CdSnSiO5 (C2/c) by HSE06 → a 6.867 Å, unit cell dimension b 8.669 Å, length of lattice vector c 7.313 Å, volumetric mass density 5.705 g/cc, average nearest-neighbor distance ⟨d_NN⟩ 1.783 Å, cell angle beta (conventional cell) 114.9 deg
cubic perovskite SrSiO3, at a pressure of 10 GPa by PBEsol → V/N 9.3 Å³/atom; vs observed: SrSiO3 (C2/c) at ambient pressure: volume 14.92 Å³/atom (293 K, diffraction)
monoclinic Ge5Si3 (Cm), +2% equibiaxial strain in (010), other strain components zero by PBEsol → lowest zone-centre optic mode frequency (negative when imaginary) 69.93 cm⁻¹
rhombohedral Cd4MgS4Se (R3m), +2.4% equibiaxial strain in (11-20), other strain components zero by r2SCAN → total energy per atom referenced to zero strain 11.54 meV atom⁻¹, direction-averaged in-plane stress σ_ip (positive for tension) 2.874 GPa
Cs2PbCl5Br (I4mm) by PET-OMat-S+D3(BJ) (machine-learned potential) → bulk modulus K 11 GPa
tetragonal AlN (P42/mnm), at a pressure of 12 GPa by PBEsol (remark: without LO-TO splitting) → highest optical phonon frequency at Γ 852 cm⁻¹; vs observed: AlN (F-43m): highest zone-centre phonon 646 cm⁻¹ (film, infrared spectroscopic ellipsometry)
monoclinic CsAlSe2 (C2/c) by HSE06 → calculated band-gap energy 3.77 eV
orthorhombic La2Ag2Al (Immm), keeping the Ca2Ag2Al lattice by BEEF-vdW → near-Fermi-level density of states (DOS, window half-width ≈ 0.2 eV) 1.033 states/eV per atom
triclinic KSnSe2S (P-1) by HSE06 (remark: doubtful: it relaxed to a cell whose proportions differ from the given one's by over 8%) → calculated band-gap energy 2.37 eV
tetragonal RbLiZnSe2 (I-4m2) by PBEsol → static k value 10.3
CuZnInSe3 (Cm) by HISS → V/N 23.9 Å³/atom
trigonal MnNi3Ga2 (P-3m1) by PBEsol → near-Fermi-level density of states (DOS, window half-width ≈ 0.2 eV) 0.591 states/eV per atom, spin polarization around the Fermi energy -26.20 %, highest spin moment of any atom 3.271 μ_B
rhombohedral V5Cr3 (R32) by LDA (VWN) (remark: doubtful: it includes the strain energy of another functional's geometry) → alloy formation energy referenced to the Pm-3n phases of chromium and vanadium -5.118 meV atom⁻¹
antiperovskite Mn3ZnN by PET-OMat-S (machine-learned potential) → lowest zone-centre optic mode frequency (negative when imaginary) 181.7 cm⁻¹
tetragonal Zr4AgGa (I422) by r2SCAN → out-of-plane (c-axis) ρλ product 15.24 10⁻¹⁶ Ω m²
orthorhombic Al6P5As (C222), +2.4% uniaxial deformation along [010], cell otherwise fixed by PBEsol → total energy per atom referenced to zero strain 4.525 meV atom⁻¹, uniaxial stress (tension positive) 2.934 GPa
tetragonal RbKMgCl4 (I4mm) by PBEsol → calculated smallest direct gap 5.076 eV
NbCu (Pmmn) by r2SCAN → near-Fermi-level density of states (DOS, window half-width ≈ 0.2 eV) 0.534 states/eV per atom, ⟨v_F⟩ 4.038 10⁵ m/s, intraband plasma frequency ω_p (isotropic average) 4.324 eV, ρ_0λ averaged over transport directions 12.41 10⁻¹⁶ Ω m²
orthorhombic CaLaPdAg (Amm2) by MACE-MPA-0 (machine-learned potential) → lowest zone-centre optic mode frequency (negative when imaginary) 66.65 cm⁻¹
NaCa2PO (P4/mmm) by PBEsol → lowest zone-centre optic mode frequency (negative when imaginary) 89.07 cm⁻¹
orthorhombic CdZn3SeTe3 (Amm2) by PET-OMat-S+D3(BJ) (machine-learned potential) → heat of formation -0.43 eV/atom
tetragonal ZnSnP2 (P-4m2), +2% equibiaxial strain in (001), other strain components zero by r2SCAN → total energy per atom referenced to zero strain 9.074 meV atom⁻¹, direction-averaged in-plane stress σ_ip (positive for tension) 3.174 GPa
SrMgGa2 (Fm-3m) by r2SCAN → volumetric mass density 4.446 g/cc, average nearest-neighbor distance ⟨d_NN⟩ 3.124 Å, a 7.215 Å, average Ga-site bond length (8 nearest neighbors) 3.124 Å
tetragonal Ta5Mo (P4/mmm) by HSE06 → lowest zone-centre optic mode frequency (negative when imaginary) 34.69 cm⁻¹